Calculated properties

revPBE predicts that the (10-10) surface of Mg6SeTe5 [P-3m1] (7.1 Å film) (remark: doubtful: it includes the strain energy of another functional's geometry) has a surface energy of 0.62 J/m2.
WC predicts that the (110) surface of VMn [Pm-3m] (6.1 Å film) (remark: doubtful) has a density of states within about 0.2 eV of the Fermi level of 1.234 states/eV per atom.
MACE-MPA-0 (machine-learned potential) predicts that a (110) slab of hafnon (HfSiO4) (film thickness 4.7 Å) has a surface energy of 1.23 J/m2.
PBE0@PBE gives a neutral Ga antisite on the Al site (GaAl) in Ga3AlP4 [P3m1] (supercell of 32 atoms) a calculated widest gap near the Fermi level of 2.823 eV and a calculated gap between filled and empty levels of 2.823 eV.
PBEsol predicts that neutral interstitial Rb (Rb_i) in RbBiTe2 [P6_3/mmc] (supercell of 32 atoms) has a largest shift of a host atom of 0.943 Å.
PBEsol predicts that HfZrTi6Si8 [Cmmm] has a volume of 14.9 Å³/atom.
MS2 predicts that AgPS3 [C2/m] (remark: doubtful) has a hole mass (harmonic mean over directions) of 1.725 m_e.
HSE06@PBE predicts that cotunnite HfO2 has a calculated band gap of 5.18 eV. When HfO2 (phase not stated) is measured, the band gap is 5.8 eV (approximate value).
PBE0@PBE predicts that SrPbCl4 [R-3m] has a calculated band gap of 5.99 eV.
PBEsol predicts that a (010) slab of Zr4CrN5 [Immm] (film thickness 4.5 Å) has a surface energy of 1.44 J/m2.
PBE gives KI [Pm-3m] a volume of 40.7 Å³/atom. Experiment gives KI (Fm-3m) a volume of 43.78 Å³/atom (diffraction).
PBEsol gives substitutional Ga on the Si site (GaSi) in CaF2-type CoSi2 (site fraction 1/16) a lattice constant a of 5.347 Å, a mean distance from the doped site to its 4 nearest neighbours of 2.369 Å and a change in volume per atom of 1.141 %.